First-principles data

ordered Mg0.5Zn0.5O in P4/mmm, (001) plane strained biaxially by +3% / PBE (remark: without LO-TO splitting) / highest Γ-point phonon frequency: 521 1/cm
YNbO4 (yttrium orthoniobate) in Cmmm / HSE06@PBE / calculated minimum direct energy gap: 4.450 eV [observed: YNbO4 (monoclinic fergusonite, C2/c): band gap 4.55 eV (powder, UV-vis diffuse reflectance)]
Rb2Ni3S4 in Fmmm / LAK / me*: 1.08 m_e
Ta6TiSiC4 in P-6m2 / MACE-MPA-0 (machine-learned potential) / formation enthalpy: -0.52 eV/atom
SnSeTe in P6_3mc / r2SCAN / calculated VBM–CBM gap: 0.00 eV
Sc2Ge2Se5, sheet, +2% biaxial strain in its plane / LDA (VWN) / calculated minimum direct energy gap: 0.764 eV
Ca2MnNbO6 in P4/mmm / PBE / crystal density: 4.424 g/cm3 / mean NN distance: 2.080 Å / a: 3.950 Å / unit-cell parameter c: 7.796 Å / average of the 6 shortest interatomic distances from the Mn site: 1.960 Å
CdInGaSe4 in I-4, -4.5% biaxial strain in the (110) plane / PBE / me*: 0.11 m_e
LiInHf2O6 in Pmm2, at 12 GPa / PBEsol (remark: doubtful) / mh* (harmonic average over directions): 1.760 m_e
YH2F in P4/mmm, at p = 1.5 GPa / vdW-DF-C09 / calculated minimum direct energy gap: 2.383 eV
Ag5SbS4 in Cmc21 / PBEsol / a: 7.689 Å / b: 12.13 Å / unit-cell parameter c: 8.560 Å / crystal density: 6.565 g/cm3 / mean NN distance: 2.474 Å / shortest S–neighbor distance in the first coordination shell: 2.448 Å [observed: a = 7.873, b = 12.467, c = 8.583 Å (diffraction, on the paper's own axes), density 6.25 g/cm³ (stephanite, specific gravity)]
CuMg4As3 in P-6m2 / vdW-DF-cx / D(E) averaged from about 0.2 eV below to about 0.2 eV above EF: 0.158 states/eV per atom
Sc2Te2Se in I-4m2 / SevenNet-0 (machine-learned potential) / arithmetic mean of the Voigt and Reuss shear moduli: 12.25 GPa / Young's modulus (Voigt–Reuss–Hill average): 33.88 GPa / elastic constant C11: 73.07 GPa / elastic constant C12: 29.65 GPa / elastic constant C13: 35.30 GPa / elastic constant C33: 91.52 GPa
Pb2HfZrO6 in P4/mmm / PBEsol (remark: doubtful) / me*: 0.26 m_e
Ga2AlSb3 in Cc / RPBE (remark: doubtful: it includes the strain energy of another functional's geometry) / ΔE vs. Imm2 order: 0.006 meV per atom
rhombohedral Al4C3 in R-3m, +3% biaxial strain in the (0001) plane / PBE / strain along the (0001) plane normal: -0.849 %